Computed values

When Al1 B1 Mg1 O5 Zn1 in Pmc2_1, no. 26 is calculated with r2SCAN, the volume is 9 Å³/atom. We ran r2SCAN+rVV10 on Au1 Li4 in I4/m, no. 87 and found that its volume is 16 Å³/atom. We ran r2SCAN+rVV10 on Ga1 S1 Si1 in R-3m, no. 166 and found that its volume is 21 Å³/atom. When Ir2(SO4)3 in P21/c is calculated with HSE06, the volume is 12 Å³/atom. When Ba1 Sc4 Te8 Y1 in P2/m, no. 10 is calculated with r2SCAN, the volume is 33 Å³/atom. When Al1 Cs1 F12 Rb2 Sc2 in P-1, no. 2 is calculated with r2SCAN, the volume is 17 Å³/atom. When CuZn23Mo7TcN32 in Cm is calculated with r2SCANh, the volume is 12 Å³/atom. We ran r2SCAN+rVV10 on Al2 Hg1 Se2 in P-3m1, no. 164 and found that its volume is 26 Å³/atom. We ran r2SCAN on O9 Rh2 Te3 in P6_3/m, no. 176 and found that its volume is 19 Å³/atom. We ran r2SCAN on Mn4SiBi2 in I4/mcm and found that its volume is 19 Å³/atom. We ran r2SCANh on Mn1 N32 Nb1 Sr24 W6 in Cm, no. 8 and found that its volume is 19 Å³/atom. When Li1 Sc3 Si2 Te1 Y2 in I4/mmm, no. 139 is calculated with r2SCAN, the volume is 23 Å³/atom. We ran optB86b-vdW on Al1 Li5 Te4 in Pmmn, no. 59 and found that its volume is 27 Å³/atom. When IrO3 (iridium(VI) oxide) in R-3c, no. 167 is calculated with r2SCAN, the volume is 11 Å³/atom. We ran r2SCAN+D4 on I7 Sc6 Ta1 Te7 in P3, no. 143 and found that its volume is 33 Å³/atom. When Co3 Mn4 O14 in P4_2/mnm, no. 136 is calculated with r2SCAN+U+rVV10, the volume is 9 Å³/atom. We ran r2SCAN+rVV10 on Ga3 In1 Se5 in I2_12_12_1, no. 24 and found that its volume is 26 Å³/atom. When AlAs (aluminium arsenide) in P6_3, no. 173 is calculated with r2SCAN+rVV10, the volume is 23 Å³/atom. Experiment gives AlAs (F-43m) a volume of 22.67 Å³/atom (diffraction). We ran r2SCAN on In4B9N13 in P-3m1 and found that its volume is 12 Å³/atom. When Ag1 Na1 Po3 Th1 in Pnma, no. 62 (nonmagnetic calculation) is calculated with r2SCAN+rVV10, the volume is 32 Å³/atom. We ran r2SCAN+rVV10 on Ba2 H6 Mg1 in Fm-3m, no. 225 and found that its volume is 14 Å³/atom. We ran r2SCAN+rVV10 on Be4 Hg1 Te5 in I-4m2, no. 119 and found that its volume is 25 Å³/atom. We ran r2SCAN+rVV10 on Mg2SnO4 (magnesium orthostannate) in R-3m, no. 166 (nonmagnetic calculation) and found that its volume is 11 Å³/atom. We ran r2SCAN on F1 K1 Ni2 Si2 in I4/mmm, no. 139 and found that its volume is 16 Å³/atom.